{"compound": "rutile HfO2", "space_group": "P42/mnm", "experiment": "HfO2 (P21/c): volume = 11.53 Å³/atom (diffraction)", "method": "WC", "volume [Å³ per atom]": 12}
{"compound": "hafnium monosilicide (HfSi)", "space_group": "Cmmm, No. 65", "experiment": "HfSi (Pnma): volume = 16.97 Å³/atom (diffraction)", "method": "PW91", "volume [Å³ per atom]": 18}
{"compound": "Mo6Cu7", "space_group": "R-3m", "system": "+2% biaxial strain in the (0001) plane", "method": "MACE-MPA-0 (machine-learned potential)", "volume [Å³ per atom]": 14}
{"compound": "Sn3STe2", "space_group": "P-3m1, No. 164", "system": "under uniaxial strain of +2% in the [0001] direction", "method": "SevenNet-0 (machine-learned potential)", "volume [Å³ per atom]": 30}
{"compound": "rock-salt scandium(III) nitride", "space_group": "Fm-3m, No. 225", "experiment": "volume = 11.46 Å³/atom (diffraction)", "method": "SCAN", "volume [Å³ per atom]": 11}
{"compound": "Sn2PtS5Se", "space_group": "Cm, No. 8", "method": "PBE+D3(BJ)", "volume [Å³ per atom]": 21}
{"compound": "zinc-blende iron mononitride", "experiment": "volume = 9.99 Å³/atom (diffraction)", "method": "DFT (PBEsol)", "volume [Å³ per atom]": 9}
{"compound": "CrGeTe2", "space_group": "Pnnm, No. 58", "system": "biaxially strained by -0.8% in the (001) plane", "method": "DFT (PBE)", "volume [Å³ per atom]": 25}
{"compound": "Ru4GeSi3", "space_group": "R3, No. 146", "system": "under uniaxial strain of -0.75% in the [0001] direction", "method": "DFT (r2SCAN)", "volume [Å³ per atom]": 13}
{"compound": "W3TeO12", "space_group": "Pmm2, No. 25", "method": "DFT (PBEsol)", "volume [Å³ per atom]": 14}
{"compound": "potassium tetrafluoroargentate(II) (K2AgF4)", "space_group": "I4/mmm, No. 139", "system": "biaxially strained by +0.75% in the (110) plane", "experiment": "unstrained K2AgF4 (Cmce): volume = 17.95 Å³/atom (200 K, diffraction)", "method": "PET-MAD-S 1.6 (machine-learned potential)", "volume [Å³ per atom]": 18}
{"compound": "Ru3Co5", "space_group": "Pmm2", "system": "-3% biaxial strain in the (010) plane", "method": "DFT (LDA)", "volume [Å³ per atom]": 11}
{"compound": "CsRbTeI6", "space_group": "F-43m, No. 216", "system": "under uniaxial strain of +3% in the [001] direction", "method": "PET-OMat-S (machine-learned potential)", "volume [Å³ per atom]": 49}
{"compound": "cubic double perovskite Sr2FeCoO6", "method": "PET-OMat-S (machine-learned potential)", "volume [Å³ per atom]": 12}
{"compound": "Ru7Ni3", "space_group": "Amm2", "system": "+0.8% biaxial strain in the (100) plane", "method": "PET-OMat-S (machine-learned potential)", "volume [Å³ per atom]": 13}
{"compound": "delta-tungsten mononitride", "system": "under uniaxial strain of +0.75% in the [11-20] direction", "experiment": "unstrained WN (P-6m2): volume = 10.23 Å³/atom (diffraction)", "method": "MACE-MPA-0 (machine-learned potential)", "volume [Å³ per atom]": 10}